{"compound": "silver aluminate", "space_group": "P3m1, trigonal", "measured": "AgAlO2 (P63/mmc): volume 11.09 Å³/atom (diffraction)", "method": "r²SCAN", "volume per atom [A^3/atom]": 11}
{"compound": "SrRu2BGe2", "space_group": "P4/mmm, tetragonal", "method": "GGA-PBEsol", "heat of formation [eV per atom]": -0.5}
{"compound": "Tl2CdSnTe3Se", "space_group": "Cm, monoclinic", "method": "GGA-PBEsol", "frequency of the lowest Γ-point optical mode (negative values denote imaginary frequencies) [cm⁻¹]": 17.19}
{"compound": "titanium hafnium niobium carbide TiHf2NbC2", "space_group": "Pm, monoclinic", "method": "MACE-MPA-0 (machine-learned potential)", "frequency of the lowest Γ-point optical mode (negative values denote imaginary frequencies) [cm⁻¹]": 105.7}